{"formula": "CaBe2As2", "sg": "P-3m1, No. 164", "xc": "GW (G0W0@PBE)", "calculated smallest direct gap [eV]": 2.402}
{"formula": "purple plague (AuAl2)", "sg": "Fm-3m, No. 225", "case": "(001) plane strained biaxially by +1%", "expt.": "unstrained AuAl2 (Fm-3m): volume = 18.00 Å³/atom (diffraction)", "xc": "LDA", "volume [Å³/atom]": 17.8}